formula	space group	case	functional	remark	result	measured
Sc2NbMo3	R-3m	-	GGA-PBEsol	-	lowest Γ-point phonon frequency excluding acoustic modes (imaginary reported as negative) 143.4 cm^-1	-
epsilon-InSe	-	uniaxial [11-20] strain of +3.6%	HSE12s	-	theoretical energy band gap 1.0 eV	unstrained InSe (P-6m2): band gap 1.31 eV (4 K, near-band-edge photoluminescence peak)
V6CO2	P-31m, trigonal	-	r²SCAN	-	theoretical energy band gap 0.0 eV	-
ZrNi6Zn	P-6m2, hexagonal	fixed TiNi6Zn cell	rev-vdW-DF2	-	theoretical energy band gap 0.0 eV	-
PtIrNiSi3	Pm, monoclinic	-	GGA-PBEsol	-	density of states within about 0.4 eV of the Fermi energy 0.213 states/eV per atom	-
NbAu2	P6/mmm, hexagonal	+3% isotropic strain within the (0001) plane	PET-OMAD-S (machine-learned potential)	-	elastic strain energy 37.35 meV/atom; avg. in-plane stress (+ = tension) 11.02 GPa	-
NaRuFeP2	F222, orthorhombic	ordered F222 structure	LAK	doubtful: it includes the strain energy of another functional's geometry	heat of formation -0.4 eV atom⁻¹	-
C2N2S	Pbca, orthorhombic	-	rVV10	-	effective mass of electrons 1.69 mₑ	-
NaF5	I4_1/amd, tetragonal	-	PBE0-1/3	-	theoretical energy band gap 3.8 eV	-
zinc-blende MgSe	F-43m, cubic	-	GGA-PBEsol	-	onset of the high-absorption region (α ≥ 10/μm) 3.814 eV; optical reflectivity at a wavelength of 589 nm 17.65 %; refractive index at 589 nm 2.449; optical constant k at λ = 589 nm 0.000; refractive index at 193 nm 2.401; optical constant k at λ = 193 nm 1.490	MgSe (phase not stated): refractive index 2.42 (at 589 nm)
C15 HfW2	Fd-3m, cubic	-	r2SCAN-L	-	density of states within about 0.2 eV of the Fermi energy 0.424 states/eV per atom	-
LaSH	P-6m2, hexagonal	-	GGA-PBEsol	-	incompressibility 87 GPa	-
Pb2MgHgS4	Pmm2	-	TASK	-	theoretical energy band gap 0.2 eV	-
Cu2BiScSe4	Pmm2, orthorhombic	-	r²SCAN	-	V/N 26 Å3/atom	-
In3Al2BP6	P3m1	at 4.5 GPa	MACE-MPA-0 (machine-learned potential)	-	V/N 21 Å3/atom	-
ReRuFeAl	F-43m	-	r²SCAN	doubtful	incompressibility 233 GPa	-
Ca5PdCd4	P4/mmm, tetragonal	-	GGA-PBEsol	without LO-TO splitting	highest Γ-point phonon frequency 211 cm^-1	-
BeHg3SeTe3	Amm2, orthorhombic	under 3 GPa	PBEsol+D3(BJ)	-	optical reflectivity at a wavelength of 589 nm 38.46 %; refractive index at 589 nm 3.611; optical constant k at λ = 589 nm 1.487; refractive index at 193 nm 1.506; optical constant k at λ = 193 nm 2.235	-
Pt5Ni3	Cmmm, orthorhombic	ferromagnetic (100) sheets with alternating magnetization	GGA-PBEsol	-	ρ_calc 17.86 g/cm^3; avg. NN distance r_NN 2.611 Å	-
WCr4Mo2	R-3m, rhombohedral	-	r²SCAN	-	ρ_calc 10.42 g/cm^3; avg. NN distance r_NN 2.541 Å; lattice parameter a 4.225 Å; c 18.05 Å; ⟨d⟩ from the W site to its 8 NNs 2.602 Å	-
ScRhIn5	P4/mmm, tetragonal	-	r²SCAN	-	density of states within about 0.2 eV of the Fermi energy 0.299 states/eV per atom	-
La5ScAs6	C2/m, monoclinic	-	PET-OMAD-S (machine-learned potential)	-	incompressibility 62 GPa	-
InGaAl2P2SbAs	Cm	-1% biaxial strain in the (010) plane	PBE0	-	theoretical minimum direct band gap 1.358 eV	-
MgPtGa	I4mm, tetragonal	-	HSEsol	-	density of states within about 0.2 eV of the Fermi energy 0.224 states/eV per atom; average Fermi velocity 10.28 10⁵ m/s	-